Simulation summary

Crystal; Symmetry; Case; Method; Remark; Result; observed
zinc chromate(VI) (ZnCrO4); Cmcm; (0 2 1)-oriented surface, non-spin-polarized; r²SCAN; -; surface energy σ 0.6 J m-2; -
titanium tin carbide MAX phase; P63/mmc; -; r²SCAN; -; "modulus of rigidity (G) 100.2 GPa; Young's modulus (Y) 245 GPa"; shear modulus = 83.9 GPa, Young's modulus = 207.4 GPa
Fe6Ga2B; P-62m; -; r²SCAN; -; "modulus of rigidity (G) 78 GPa; Young's modulus (Y) 202 GPa"; -
TlCuHfS3; Cmcm; -; HSE; -; calculated direct band gap 1.76 eV; -
LaO(O2); Cmcm; -; r²SCAN; -; bulk modulus K 98 GPa; -
mullite-type YMn2O5; -; -; r²SCAN; -; magnetic moment per atom 0.0 μB per atom; -
SnSi3; P-4m2; (001) surface; r²SCAN; may be polar; surface energy σ 1.1 J m-2; -
Fe8Ir; R-3; -; r2SCAN, for the best-conducting or the mean polarisation; above a zero of ε1 at 2.79 eV that is too damped to count; lowest plasmon resonance energy (max-conductivity or avg. polarization) 8.97 eV; -
In4AsSe3; I4/mmm; -; r2SCAN+rVV10; -; magnetic moment per atom 0.0 μB per atom; -
Sc2TiCo5B2; P4/mbm; -; r2SCAN+rVV10; -; "maximum local magnetic moment 0.67 Bohr magnetons; net magnetization 0.02 T; absolute spin polarisation at the Fermi level 2 %"; -
Mg2CdTe3; Cc; (010) surface; r2SCAN+rVV10; -; ionization energy 6.0 eV; -
YCo2Ga3; P6/mmm; -; r²SCAN; -; formation enthalpy -0.4 eV per atom; -
La4PdCu3; Pmm2; -; r²SCAN; -; mean atomic volume 25 Å³/atom; -
HfVP; Pnma; -; r²SCAN; -; bulk modulus K 195 GPa; -
alpha-Zn2V2O7; C2/c; -; r2SCAN+rVV10; -; mean atomic volume 13 Å³/atom; Zn2V2O7 (C2/m): volume = 12.71 Å³/atom (diffraction)
AlSiP; R3m; -; r²SCAN; -; κL along the highest-κ direction at 300 K (r2SCAN, BTE) 90.11 W/(m·K); -
CuBe2GaS4; I-4; -; DD-RSH-CAM with spin-orbit coupling; -; calculated energy by which the lowest direct gap exceeds the band gap with the DD-RSH-CAM functional 0.00 eV; -
Hf5Sn3B; P63/mcm; (11-20)-oriented surface; r²SCAN; -; surface energy σ 1.6 J m-2; -
LiSr3SbO6; R-3c; -; HSE; -; calculated direct band gap 5.47 eV; -
Mg4ZnSe5; P21; temperature: 900, bands: hse06, carriers: electrons, doping: 19; phonons at Γ and the response to a field (r2SCAN+rVV10); -; "ε_static as supplied to AMSET 7.1; ħω_po 39 meV"; -
BaYCd4; P6/mmm; -; isotropic Eliashberg theory in r2SCAN; -; Tc (iso. Eliashberg, r2SCAN) 0.6 K; -
Cd2SeS; I-42d; -; HSE06+D3; -; mean atomic volume 26 Å³/atom; -
Ba4Sn2Bi5; P2/m; -; r²SCAN; -; mean atomic volume 38 Å³/atom; -
HfIn; P4/mmm; -; r²SCAN; -; magnetic moment per atom 0.0 μB per atom; -